{"compound": "Pd8Zn2As", "space_group": "Immm", "method": "r2SCAN meta-GGA", "calculated electronic band gap [eV]": 0.00}
{"compound": "Rb₂UO₂S₂", "space_group": "C2/m", "method": "r²SCAN+rVV10", "elastic constant C11 [GPa]": 46.1, "elastic constant C12 [GPa]": 14.0, "elastic constant C13 [GPa]": 21.5, "elastic constant C22 [GPa]": 81.6, "elastic constant C23 [GPa]": 26.9, "elastic constant C33 [GPa]": 49.9}
{"compound": "K₃YSb₂O₆", "space_group": "P3̄m1", "method": "r2SCAN meta-GGA", "V/N [Å^3/atom]": 18.7}
{"compound": "LaRhIrO₆", "space_group": "P3̄1c", "method": "r2SCAN meta-GGA", "5d orbital population per Ir atom (occupied states)": 6.3, "Ir 5d-band center vs. VBM (occupied states) [eV]": -4.56, "2p orbital population per O atom (occupied states)": 4.8, "O 2p-band center vs. VBM (occupied states) [eV]": -3.88}
{"compound": "Cs₃AmF₇", "space_group": "Cm", "method": "r2SCAN meta-GGA", "magnetic moment [Bohr magnetons per atom]": 0.45}
{"compound": "HfTaMn₄", "space_group": "P3̄m1", "method": "r2SCAN meta-GGA", "calculated electronic band gap [eV]": 0.00}
{"compound": "V₅GeSi₂", "space_group": "I4/mcm", "method": "r2SCAN meta-GGA", "imaginary part of the interband dielectric function at 0.5 eV": 72, "imaginary part of the interband dielectric function at 0.75 eV": 56, "imaginary part of the interband dielectric function at 1 eV": 41, "imaginary part of the interband dielectric function at 1.25 eV": 29, "imaginary part of the interband dielectric function at 1.5 eV": 25, "imaginary part of the interband dielectric function at 2 eV": 20}
{"compound": "Ag₈Te₃Se", "space_group": "P1", "method": "r²SCAN shifted to the HSE06 gap", "refractive index at 589 nm in a direction 22° from the a axis": 4.00, "index of refraction at 29° to the b-axis for a wavelength of 589 nm": 4.34, "principal index of refraction at λ = 589 nm with vibration direction 26° from c": 4.62}
{"compound": "CaSe₄Br₆", "space_group": "P1̄", "method": "r²SCAN+rVV10", "Bader partial charge averaged over Ca sites [e]": 1.56, "Bader partial charge averaged over Se sites [e]": 0.32, "Bader partial charge averaged over Br sites [e]": -0.48}
{"compound": "SrY₂O₄", "space_group": "Cmcm", "method": "r2SCAN meta-GGA", "bulk-to-shear modulus ratio": 2.03, "longitudinal elastic wave velocity (v_l) [km/s]": 6.36, "transverse elastic wave velocity v_t [km/s]": 3.47, "Debye sound velocity v_D [km/s]": 3.87, "Θ_D [K]": 468, "minimum lattice thermal conductivity κ_min [W m-1 K-1]": 1.2, "expt.": "SrY2O4 (Pnma): longitudinal speed of sound = 6.175 km/s (polycrystal, 99% dense, ultrasonic pulse-echo), transverse speed of sound = 3.479 km/s (polycrystal, 99% dense, ultrasonic pulse-echo), Debye temperature = 471 K (ceramic, from elastic constants, ultrasonic pulse-echo)"}
{"compound": "C26H20N6", "space_group": "P-1", "method": "r²SCAN+rVV10", "Bader partial charge averaged over C sites [e]": 0.23, "Bader partial charge averaged over H sites [e]": 0.11, "Bader partial charge averaged over N sites [e]": -1.35}
{"compound": "SrSnSe₃", "space_group": "P2₁/c", "method": "r²SCAN+rVV10", "Sn–Se nearest-neighbor distance [angstrom]": 2.57, "Sr–Se nearest-neighbor distance [angstrom]": 3.12}
{"compound": "Ag₂PbSnCl₆", "space_group": "R3", "method": "HSE06 hybrid DFT", "calculated electronic band gap [eV]": 4.26}
{"compound": "C₁₄H₁₂N₂O", "space_group": "P1̄", "method": "r²SCAN+rVV10 shifted to the HSE06 gap", "n_∞": 1.85, "ε_∞": 3.43, "589 nm refractive index": 1.93, "long-wavelength Δn": 0.501, "Δn at 589 nm": 0.603, "Abbe number": 15}
{"compound": "Cr₂B₃", "space_group": "Cmcm", "method": "r2SCAN meta-GGA", "normalized volume derivative of the magnetic moment, (V/M)(dM/dV)": 4.15, "bulk modulus of elasticity [GPa]": 236}
{"compound": "Sc₂CoGe₂", "space_group": "C2/m", "method": "r2SCAN meta-GGA", "Sc 3d partial density of states at the Fermi level per eV per Sc atom": 0.83, "Co 3d partial density of states at the Fermi level per eV per Co atom": 0.65, "Ge 4s partial density of states at the Fermi level per eV per Ge atom": 0.013, "Ge 4p partial density of states at the Fermi level per eV per Ge atom": 0.16}